Calculated properties

When a (11-20)-oriented surface of hexagonal HfWN2 (P-6m2, no. 187) (4.4 Å thick film) is calculated with PBE, the γ_surf is 2.48 J/m^2. We ran MS2 on a 2D sheet of r-boron nitride (R3m, no. 160) (4-layer stack) and found that its calculated direct gap Eg,dir is 4.805 eV. Experiment gives BN (hexagonal (layered), P63/mmc) a smallest direct gap of 6.42 eV (film, 300 K, photocurrent excitation spectroscopy). When a neutral Hf monovacancy in trigonal hafnium(IV) telluride (P-3m1, no. 164) (simulation box of 27 atoms) is calculated with r2SCAN, the DOS within ~0.4 eV of EF is 0.333 states/eV per atom. We ran LDA on a neutral O monovacancy in ringwoodite (dimagnesium silicate) (vs. pure elements, 28 atoms/cell) (remark: doubtful: it includes the strain energy of another functional's geometry) and found that its energy of formation is 6.82 eV. When a 2D sheet of tetragonal plumbous oxide (3-layer stack) is calculated with PBE0@PBE, the IP is 5.24 eV. When Cd at the In position in tetragonal InBN2 (P-4m2, no. 115) (1/8 substitution) is calculated with PET-OMat-S (machine-learned potential), the substitution energy is 0.70 eV. We ran LDA on HfVGe (I4/mmm) (remark: doubtful: it includes the strain energy of another functional's geometry) and found that its E_form is -0.64 eV/atom. When zinc-blende indium monophosphide (F-43m, no. 216) is calculated with PBE+D4, the bulk modulus B is 66 GPa. As measured, it has a bulk modulus of 71.1 GPa (zincblende, single crystal, 300 K, from measured elastic constants, ultrasonic wave velocities). We ran r2SCAN on a (100)-oriented surface of tetragonal Fe6AlAsN2 (I-42m, no. 121) (7.8 Å thick film) and found that its net magnetization is 1.36 μB/atom. We ran LDA on a neutral Mg monovacancy (site 2 of 2) in orthorhombic Mg3Hf3Tl2 (Amm2, no. 38) (vs. pure elements, 32 atoms/cell) and found that its energy of formation is 1.07 eV. When a (11-20)-oriented surface of rhombohedral SnSi4C3Ge2 (R3m, no. 160) (5.3 Å thick film) is calculated with PBE, the electron work function is 4.47 eV. When a (11-20)-oriented surface of trigonal Si3CGe2 (P3m1, no. 156) (3.6 Å thick film) is calculated with PBE, the conduction band minimum below the vacuum level is 4.35 eV. When a (11-20)-oriented surface of hexagonal AlCu (P-6m2, no. 187) (7.0 Å thick film) is calculated with LDA, the electron work function is 4.17 eV. When a (010)-oriented surface of orthorhombic Ga2AlAs3 (Imm2, no. 44) (18.3 Å thick film) is calculated with HSE06@PBE, the conduction band minimum below the vacuum level is 3.84 eV. When a neutral As vacancy in wurtzite AlAs (P63mc) (72-atom cell) is calculated with PBE+D3, the calculated maximum bandgap in the neighbourhood of the Fermi energy is 0.655 eV and the calculated HOMO-LUMO gap is 0.000 eV. In experiments on undoped AlAs (zinc blende, F-43m), the band gap is 2.15 eV (300 K, indirect). We ran r2SCAN on a neutral In antisite on the Nb site in monoclinic indium orthoniobate (P2/c, no. 13) (simulation box of 24 atoms) and found that its net spin magnetisation per cell is 2 μ_B and its largest atomic spin magnetic moment is 0.623 μ_B. When BaGe3 (P63/mmc) is calculated with PET-OMAD-S (machine-learned potential), the atomic volume is 24.6 Å³ per atom. When a 2D sheet of monoclinic ordered W0.5Mo0.5Se2 (C2/m, no. 12) (2-layer stack) is calculated with PET-OMAD-S+D3(BJ) (machine-learned potential), the cleavage energy Ecl is 0.92 J/m^2. When Pd at the Cu position in cubic ZrCu2Cd (Fm-3m, no. 225) (1/16 substitution) is calculated with PBE, the lattice constant a is 6.420 Å, the mean distance between the dopant and its 8 nearest neighbours is 2.811 Å and the change in average atomic volume is 0.714 %. When a (110)-oriented surface of rock-salt lead monoselenide (Fm-3m, no. 225) (8.8 Å thick film) is calculated with r2SCAN, the IP is 4.78 eV. We ran PBE on a (110) slab of titanium(IV) oxide (thickness: approx. 10 Å) and found that its conduction band minimum below the vacuum level is 5.98 eV. When Li substituting for Au in LaAuSn (P63mc) (under +1.2% of biaxial strain in the (0001) plane, 25% Li) is calculated with PBEsol, the lattice constant a is 4.810 Å, the unit cell dimension c is 7.646 Å, the mean distance between the dopant and its 7 nearest neighbours is 3.066 Å and the change in average atomic volume is 0.171 %. When a (11-20)-oriented surface of rhombohedral ordered Hf0.25Zr0.25Ti0.5N (R-3m, no. 166) (4.7 Å thick film) is calculated with PBE, the calculated Eg is 0.00 eV. When Br at the Se position (site 2 of 2) in trigonal ordered GaSe0.5S0.5 (P3m1, no. 156) (1/8 substitution) is calculated with PBEsol+D3(BJ) (remark: doubtful: the moment doesn't fit the electron count, so bands are partly filled on this k-mesh), the net spin magnetisation per cell is 0.556 μ_B and the largest atomic spin magnetic moment is 0.091 μ_B. We ran r2SCAN+D3(BJ) on monoclinic aluminium trichloride (C2/m, no. 12) and found that its electron band mass is 0.99 m_0. When a (001)-oriented surface of tetragonal Ti2NbN3 (I4/mmm, no. 139) (12.8 Å thick film) is calculated with PBEsol, the electron work function is 3.24 eV. When a (001)-oriented surface of orthorhombic Au3Bi (Pmmn, no. 59) (12.3 Å thick film) is calculated with LDA (remark: doubtful), the DOS within ~0.2 eV of EF is 0.375 states/eV per atom. We ran PBE on B at the Si position (site 2 of 5) in trigonal CSi5 (P3m1, no. 156) (1/20 substitution) and found that its DOS within ~0.4 eV of EF is 0.112 states/eV per atom. When a neutral O monovacancy (next to 1 Sn and 3 Zn) in a sheet of Sn2ZnO3 (simulation box of 36 atoms) is calculated with PBE (remark: doubtful), the conduction band minimum below the vacuum level is 2.88 eV. We ran PBEsol on SiGeO4 (P21) and found that its lattice constant a is 4.967 Å, its b is 8.466 Å, its unit cell dimension c is 5.097 Å, its density is 2.922 g/cm3, its nearest-neighbor distance averaged over all atoms is 1.651 Å and its conventional unit cell angle β is 119.2 degrees. We ran rev-vdW-DF2 on a 2D sheet of monoclinic MnNiP2S6 (C2, no. 5) (1 monolayer) and found that its largest atomic spin magnetic moment is 4.247 μ_B. When P at the Se position (site 2 of 3) in monoclinic BiSb3Se3Te3 (Cm, no. 8) (1/9 substitution) is calculated with PBE+D3(BJ), the substitution energy is 1.20 eV.